Calculated properties

Formula & Space group & System & Method & Remark & Bulk modulus K [GPa] & observed \\
\hline
In$_{2}$SnSTe$_{2}$ & P3m1 & - & DFT-HSE06 & doubtful: it relaxed to a cell whose proportions differ from the given one's by over 8% & 31 & - \\
W2Co3Cu & R-3m & on the lattice of Nb2Co3Cu & DFT-r2SCAN & - & 229 & - \\
ScV$_{2}$B$_{6}$ & P6$_{3}$/mmc & - & DFT-PBEsol & - & 261 & - \\
CdHg$_{2}$Zn$_{2}$Se$_{5}$ & R3m & - & DFT-PBEsol & - & 55 & - \\
CrAl & P4/nmm & - & DFT-r2SCAN & - & 172 & - \\
Y$_{2}$Cd$_{3}$Si$_{2}$ & C2/m & keeping the Y$_{2}$Al$_{3}$Si$_{2}$ lattice & DFT-PBEsol & - & 127 & - \\
Pd4CuNiIn6 & I4/mmm & - & DFT-PBEsol & - & 131 & - \\
Cs$_{2}$PdF$_{3}$Cl & Amm2 & - & PET-MAD-S 1.6 (machine-learned potential) & - & 19 & - \\
La2LuNi9 & R-3m & - & SevenNet-0 (machine-learned potential) & - & 120 & - \\
HfZr$_{5}$N$_{6}$ & P$\bar{6}$2m & keeping the HfZr$_{5}$O$_{6}$ lattice & DFT-PBEsol & - & 236 & - \\
Y$_{6}$GeTe$_{3}$Se$_{2}$ & C2/m & - & DFT-PBEsol & - & 72 & - \\
vacancy-ordered double perovskite Cs2PtBr6 & Fm-3m & - & PBEsol+U & - & 11 & - \\
AlO & P41212 & on the lattice of GaO & MACE-MPA-0+D3(BJ) (machine-learned potential) & - & 82 & - \\
Ta$_{4}$AlSn & I422 & - & PET-OMAD-S (machine-learned potential) & - & 172 & - \\
IrPtNi$_{2}$Al$_{4}$ & R$\bar{3}$m & - & DFT-r2SCAN & - & 198 & - \\
TiS$_{2}$ & Pa$\bar{3}$ & - & GFN1-xTB (tight binding) & - & 96 & TiS2 (P-3m1): bulk modulus 45.9 GPa (by x-ray diffraction under pressure) \\
NbB$_{2}$ & P6/mmm & keeping the WB$_{2}$ lattice & DFT-PBEsol & - & 361 & - \\
NiSn$_{8}$ & P$\bar{6}$2m & - & DFT-PBEsol & - & 54 & - \\
MoMn$_{3}$S$_{4}$ & P$\bar{4}$3m & - & MACE-MPA-0 (machine-learned potential) & - & 23 & - \\
Ba$_{5}$As$_{2}$OSe & P4/mmm & keeping the Ba$_{5}$Sb$_{2}$OSe lattice & DFT-r2SCAN & - & 28 & - \\
Ca4Au4AlCd & Pmmm & - & PET-OMat-S (machine-learned potential) & - & 56 & - \\
Sr$_{2}$GeO$_{4}$ & Cmce & keeping the Sr$_{2}$SnO$_{4}$ lattice & DFT-PBEsol & - & 51 & - \\
AgZn5 & F-43m & - & SOGGA & - & 107 & - \\
CoNiPt2 & Pmm2 & - & EAM (force field) & - & 224 & - \\